Experimentally, bulk O2Si (P42/mnm) has an optical gap of 8.75 eV (single crystal, 290 K, optical absorption threshold). an α-cristobalite O₂Si(101) slab in P4₁2₁2 (d_slab = 8.2 Å) was studied in DFT-PBEsol, where its computed minimum direct band gap equals 5.323 eV.
Within DFT-HSE06, an AlGaPSb(010) slab in Cm (d_slab = 6.1 Å) is found to have a computed minimum direct band gap of 1.353 eV.
Within HSEsol, an AuBaScTe₃(110) slab in Cmcm (d_slab = 4.2 Å) (remark: doubtful: the cells may differ in a second way, such as a distortion that only some of them made, so their differences needn't come from the stated change) is found to have a computed minimum direct band gap of 1.245 eV.
Within DFT-HSE06, Al₃As₄Ga₂P in R3m is found to have a computed minimum direct band gap of 1.960 eV.
Within DFT-HSE06, an O₄RuY(001) slab in P2₁/c (d_slab = 7.2 Å) (remark: doubtful) is found to have a computed minimum direct band gap of 0.401 eV.
MgZn2S3 in Imm2 was studied in DFT-HSE06, where its computed minimum direct band gap equals 3.653 eV.
a Br₄K₂Sn(100) slab in C2/m (d_slab = 12.4 Å) was studied in HISS, where its computed minimum direct band gap equals 4.072 eV.
an AlAsInSb(100) slab in Pmn2₁ (d_slab = 10.8 Å) was studied in DFT-HSE06, where its computed minimum direct band gap equals 1.781 eV.
Within vdW-DF3-opt1, the (100) surface of La2STe2 in Cmc21 (9.0 Å film) is found to have a computed minimum direct band gap of 1.194 eV.
a CdMgTe₅Zn₃(010) slab in Cm (d_slab = 6.6 Å) was studied in WC, where its computed minimum direct band gap equals 2.005 eV.
Within DFT-r2SCAN, a NiO₆Y₂Zn(112̄0) slab in R3̄ (d_slab = 10.9 Å) is found to have a computed minimum direct band gap of 0.850 eV.
a CoIn₂(101) slab in I4/mcm (d_slab = 4.2 Å) was studied in DFT (LDA), where its computed minimum direct band gap equals 0.209 eV.
Within HISS, the (010) surface of YMoN3 in P21/m (3.6 Å film) is found to have a computed minimum direct band gap of 3.048 eV.
Within r2SCAN+D4, SeTe₂ in P6₃mc is found to have a computed minimum direct band gap of 0.681 eV.
Within DFT-HSE06, an AsPSr₂Zn(100) slab in P2₁/m (d_slab = 14.1 Å) is found to have a computed minimum direct band gap of 1.072 eV.
Within DFT-HSE06, a (110) slab of O₂Zr (ca. 7 Å thick) is found to have a computed minimum direct band gap of 5.318 eV.
a Cd₃Mg₂S₄Se(112̄0) slab in R3m (d_slab = 8.2 Å) was studied in DFT-HSE06, where its computed minimum direct band gap equals 2.970 eV.
Within GAM, an AsIn₅Sb₄(100) slab in I4̄ (d_slab = 20.3 Å) is found to have a computed minimum direct band gap of 0.527 eV.
Within HSE12, a sheet of Hf2SnSe6 in P-31m (4 layers) is found to have a computed minimum direct band gap of 1.511 eV.
an In₂PSb(110) slab in I4̄2d (d_slab = 4.4 Å) was studied in r2SCAN+D3(BJ), where its computed minimum direct band gap equals 1.923 eV.
Measurements on I2Pb (P63mc) find an optical gap of 2.58 eV (nanostructure, 3 layers, 3 nm, 4 K, exciton photoluminescence peak wavelength). Within rev-vdW-DF2, a two-dimensional structure of 4H-I₂Pb (layer count 4) is found to have a computed minimum direct band gap of 2.221 eV.
a FeSSe(010) slab in P2₁/c (d_slab = 8.3 Å) was studied in HISS, where its computed minimum direct band gap equals 2.736 eV.
a Li₂O₃Pb(010) slab in C2/c (d_slab = 4.6 Å) was studied in DFT-HSE06, where its computed minimum direct band gap equals 2.820 eV.
Within TM, the (100) surface of KLiCu2Cl4 in I222 (12.7 Å film) is found to have a computed minimum direct band gap of 2.546 eV.
Within HISS, Cd₂SSe₄Zn₃ in C2 is found to have a computed minimum direct band gap of 2.462 eV and a hole conductivity effective mass (directional harmonic mean) of 0.319 mₑ.
an Al₂GaPSb₂(100) slab in Imm2 (d_slab = 6.3 Å) was studied in MS1, where its computed minimum direct band gap equals 0.601 eV.
A sheet of InSiTe3 in P-31m (2 layers) was studied in GW (G0W0@r2SCAN), where its computed minimum direct band gap equals 1.542 eV.
a C₂CoLa(010) slab in Cc (d_slab = 5.4 Å) was studied in AM05, where its computed minimum direct band gap equals 0.262 eV.
A (001) slab of CaMgS₂ (thickness t ≈ 8 Å (ordered-cell indices), Cd substitution at the outermost Mg sites) was studied in HISS, where its computed minimum direct band gap equals 3.887 eV.
Within DFT (LDA), KNO₂ in P2₁/c is found to have a computed minimum direct band gap of 2.611 eV.
A two-dimensional structure of Hf₂Se₆Ti in P3̄1m (layer count 2) was studied in optB86b-vdW (remark: doubtful: the gap is so narrow that the bands may be crossed or inverted), where its computed minimum direct band gap equals 0.578 eV.
As measured, bulk C (diamond, Fd-3m) has a smallest direct gap of 7.3 eV. Within DFT-r2SCAN, the (111) surface of C in Fd-3m (4.1 Å film, hydrogen-capped) is found to have a computed minimum direct band gap of 3.480 eV.